First-principles data

ErCl3 [#12] by GGA-PBE (remark: 4f levels left out) → calculated electronic band gap 5.24 eV
Li2GeO3 [Cmc21] by r²SCAN → elastic modulus C44 55.4 GPa, elastic modulus C66 38.0 GPa
columbite-type CaNb2O6 by optB88-vdW → lattice parameter a 15.025 Å, length of lattice vector b 5.810 Å, unit-cell parameter c 5.237 Å [experiment: a = 14.94, b = 5.73, c = 5.22 Å (single crystal, single-crystal X-ray photographs, on the paper's own axes)]
thenardite-type Cd2SiO4 by B3LYP → calculated electronic band gap 3.43 eV
rock-salt CaO [Fm-3m] by r2SCAN+rVV10 → binding energy per atom relative to free atoms 5.81 eV per atom [experiment: cohesive energy 1062.5 kJ/mol (298 K, standard enthalpy of atomisation)]
ZnB12O14(OH)10 [#14] by GGA-PBEsol → lattice parameter a 11.466 Å, length of lattice vector b 8.588 Å, unit-cell parameter c 8.664 Å, crystallographic angle β 101.76 °
NbIr [P4/mmm] by optB88-vdW → bulk modulus 261 GPa [experiment: bulk modulus 301 GPa (CuAu type)]
thenardite-type Ag2SO4 by LDA → enthalpy of formation -1.06 eV per atom [experiment: formation enthalpy -170.5 kcal/mol (II, 298 K)]